Computed values

According to SCAN+rVV10, I3F (Cmc2_1, #36) has a ΔEf of -0.73 eV atom⁻¹.

According to PBEsol, NiWP2 (P63/mmc) has a ρ(300 K) of 21.3 μΩ-cm.

According to LDA+U, titanium orthosilicate (TiSiO4) (Cmmm, #65) has a theoretical Eg of 1.28 eV.

At the r2SCAN level, Zn3SnSe4 (R3m, #160) (remark: without LO-TO splitting) shows a highest phonon wavenumber at q = 0 (without LO–TO splitting) of 220 cm⁻¹.

In the lab, LaTaO4 (Cmc21) shows a volume of 13.70 Å³/atom (diffraction). At the SevenNet-l3i5+D3(BJ) (machine-learned potential) level, LaTaO4 (I41/a) shows a volume of 14.1 Å³/atom.

At the r2SCAN level, FeRhCoSi (F-43m) (+2% uniaxial strain along [001], other dimensions held) (remark: without LO-TO splitting) shows a highest phonon wavenumber at q = 0 (without LO–TO splitting) of 281 cm⁻¹.

According to PBEsol, NiMn2Cr (Fm-3m, #225) (remark: doubtful; without LO-TO splitting) has a highest phonon wavenumber at q = 0 (without LO–TO splitting) of 259 cm⁻¹.

According to vdW-DF2, ordered Mg0.4Zn0.6O (R-3m, #166) (remark: doubtful: it includes the strain energy of another functional's geometry) has a ΔEf of -2.12 eV atom⁻¹.

According to PBEsol, IrRu5MoW (Amm2, #38) has a DOS near EF (about ±0.2 eV) of 0.855 states/eV per atom, a polycrystalline shear modulus in the Voigt-Reuss-Hill approximation of 200.1 GPa, an isotropic Young's modulus in the Voigt–Reuss–Hill (VRH) scheme of 502.6 GPa, a Hill-averaged Poisson ratio of 0.256, a longitudinal sound velocity vl (polycrystalline) of 6.463 km/s and a speed of sound (shear waves, polycrystal) of 3.700 km/s.

At the r²SCAN+SOC level, WNb5C3 (P3m1, #156) shows a ΔEf of -0.53 eV atom⁻¹.

At the rVV10 level, Sn3S3Se2Te (P3m1, #156) (remark: without LO-TO splitting) shows a highest phonon wavenumber at q = 0 (without LO–TO splitting) of 297 cm⁻¹.

When unstrained Se (P3221) is measured, the volume is 27.10 Å³/atom (diffraction). According to HSE06+D3(BJ), trigonal elemental selenium (P3_121, #152) (under uniaxial strain of +2% in the [0001] direction) has a volume of 25.0 Å³/atom.

According to MACE-MPA-0 (machine-learned potential), HfTa2C3 (P-3m1) has a bulk elastic modulus of 280 GPa.

According to PBEsol, PtMgZnSb (F-43m, #216) has a DOS near EF (about ±0.2 eV) of 0.451 states/eV per atom and a ⟨vF⟩ of 7.579 10⁵ m/s.

According to PBEsol, Mg2CdSeTe2 (I-4m2, #119) has a volume of 31.1 Å³/atom.

At the PBEsol level, ordered Ge0.5Si2Sn0.5C2 (I-4, #82) (remark: doubtful) shows an ε(0) of 13.6.

At the r2SCAN level, LuFrO2 (P6_3/mmc, #194) shows a D_calc of 9.674 g/cm^3, an average nearest-neighbor distance of 2.505 Å, a lattice constant a of 3.509 Å, a c-axis length of 13.84 Å and an average of the 3 shortest interatomic distances from the O site of 2.299 Å.

When unstrained InN (P63mc) is measured, the volume is 15.39 Å³/atom (diffraction). At the AM05 level, zinc-blende indium mononitride ((001) biaxial strain, ε = +1.6%) shows a volume of 16.1 Å³/atom.

At the PET-MAD-S 1.6 (machine-learned potential) level, La2In3Ge (Pmm2) shows a volume of 27.3 Å³/atom.

At the DD-RSH-CAM level, Rb2H2Te (C2/c, #15) ((100) biaxial strain, ε = -0.8%) shows a theoretical Eg of 4.87 eV.

According to LDA, B4P3N (Imm2) (remark: doubtful: the gap is so narrow that the bands may be crossed or inverted) has a theoretical minimum direct energy gap of 0.525 eV.

As measured, unstrained BN (F-43m) has a volume of 5.91 Å³/atom (diffraction). According to r²SCAN+rVV10, rhombohedral boron nitride ((0001) biaxial strain, ε = -0.75%) has a volume of 8.6 Å³/atom.

At the r2SCAN level, Al2CuCo (Fm-3m, #225) shows a D_calc of 6.077 g/cm^3, an average nearest-neighbor distance of 2.502 Å, a lattice constant a of 5.778 Å and an average of the 8 shortest interatomic distances from the Co site of 2.502 Å.

At the r2SCAN level, Cu2SrO3 (Pmmn, #59) shows a lowest zone-centre optic mode frequency (negative when imaginary) of 33.83 cm⁻¹.